Calculated properties

rhombohedral CrV$_2$TiC$_4$ (R3m) (+1.5% biaxial strain in the (0001) plane) was studied in r2SCAN meta-GGA, where its average volume per atom equals 9 Å³/atom.
monoclinic C$_{10}$H$_6$O$_6$ (C2/c) (at 0.5 GPa) was studied in r2SCAN+D3(BJ), where its average volume per atom equals 9 Å³/atom. When C10H6O6 (C2/c) at ambient pressure is measured, the volume is 10.47 Å³/atom (296 K, diffraction).
Within MS-PBEl, ZrTiNi2Au2Al2 (P3m1) is found to have an average volume per atom of 16 Å³/atom.
triclinic C$_8$H$_6$IN (P$\bar{1}$) was studied in PET-OMAD-S+D3(BJ) (machine-learned potential), where its average volume per atom equals 11 Å³/atom.
Within DFT (PBEsol), trigonal AlInCaF$_6$ (P312) is found to have an average volume per atom of 17 Å³/atom.
orthorhombic Ir$_4$V$_2$Ti$_2$ScY (C222) (-1.5% biaxial strain in the (001) plane) was studied in HSE06 hybrid DFT, where its average volume per atom equals 18 Å³/atom.
rhombohedral Al$_3$Ga$_3$InAs$_7$ (R3m) (-1.5% biaxial strain in the (0001) plane) was studied in r2SCAN meta-GGA, where its average volume per atom equals 23 Å³/atom.
Within SG4, rhombohedral Hg$_4$PbMg$_2$Se$_7$ (R3m) is found to have an average volume per atom of 29 Å³/atom.
Within SevenNet-l3i5 (machine-learned potential), cubic MoWNbTa (F$\bar{4}$3m) is found to have an average volume per atom of 17 Å³/atom.
rhombohedral Ga$_5$NAs$_3$P (R3m) was studied in DFT (PBEsol), where its average volume per atom equals 20 Å³/atom.
trigonal Al$_2$In$_2$STe$_3$ (P3m1) was studied in HSE06+D3, where its average volume per atom equals 32 Å³/atom.
triclinic C$_{14}$H$_{16}$Cl$_2$N$_2$O$_6$ (P$\bar{1}$) (at 8 GPa) was studied in r2SCAN+D3(BJ), where its average volume per atom equals 7 Å³/atom. When C14H16Cl2N2O6 (P-1) at ambient pressure is measured, the volume is 9.91 Å³/atom (180 K, diffraction).